DFT results

Formula; Symmetry; System; Theory; Remark; Result; experimental value
Sc5AlIn2N8; P2, #3; -2.25% biaxial strain in the (001) plane; PBE; -; calculated direct band gap 1.238 eV; -
wurtzite aluminium antimonide; -; +4.5% shear strain between [11-20] and [0001]; PBE; -; "average nearest-neighbor distance 2.685 Å; min. Al–1NN distance 2.685 Å; maximum first-shell bond length around aluminum 2.708 Å"; -
Ti4SSe5Te2; Pm, #6; -; PBE+D3(BJ); -; avg. NN distance at the Ti site (6 neighbors) 2.599 Å; -
B1 magnesium monoxide; -; +3% uniaxial strain along [111], other dimensions held; r2SCAN; -; calculated bandgap 5.16 eV; unstrained MgO (rock-salt, Fm-3m): band gap 7.8 eV (approximate)
MoVN2; P4/mmm; -; AM05; doubtful; largest local spin magnetic moment μ_spin 0.001 μ_B; -
WS2; -; sheet; PBE; -; electron affinity χ 3.90 eV; -
LaH3; Fm-3m; +0.5% uniaxial strain along [110]; PBE; -; "ΔE vs. the undeformed cell 0.036 meV atom⁻¹; σ (uniaxial, tension positive) 0.244 GPa"; -
Ti2CrN3; P-3m1, #164; +4.5% uniaxial strain along [0001], other dimensions held; PBE; -; magnetic moment 0.40 μ_B/atom; -
MnFe2Ni3; C2/m, #12; -1% uniaxial strain along [100]; PBEsol; -; "maximum first-shell bond length around nickel 2.490 Å; ⟨ε⊥⟩ 0.352 %"; -
hafnium(IV) silicate; P-6m2, #187; -; HSE06@PBE; -; calculated direct band gap 6.357 eV; -
PdNi; Pmmn, #59; spins alternating (010) planes; PBE; -; "largest local spin magnetic moment μ_spin 0.377 μ_B; total energy minus that of the run with ferromagnetic starting moments 85.56 meV per Ni atom"; -
A-type Y2O3; P-3m1; -; MACE-MPA-0 (machine-learned potential); -; "arithmetic mean of the Voigt and Reuss shear moduli 46.84 GPa; Young's modulus (Voigt–Reuss–Hill average) 126.7 GPa; elastic stiffness coefficient c11 247.6 GPa; elastic stiffness coefficient c12 138.4 GPa; elastic stiffness coefficient c13 102.0 GPa; elastic stiffness coefficient c33 159.7 GPa"; Y2O3 (Ia-3): shear modulus 66.3 GPa (single crystal, 295 K, Brillouin spectroscopy), Young's modulus 176 GPa (polycrystal, compiled measured moduli)
CdZnTe2; P3m1, #156; -3% uniaxial strain along [11-20]; LDA; -; V/N 29.2 Å³ per atom; -
Li4SrSe2I2; P4/mmm, #123; -2% uniaxial strain along [110]; PBEsol; -; V/N 27.2 Å³ per atom; -
Sn3Pb3Si2; Pmm2, #25; at 2 GPa; r2SCAN; -; V/N 32.0 Å³ per atom; -
HfZrTi2O8; Cmm2, #35; -; PBE; -; V/N 11.8 Å³ per atom; -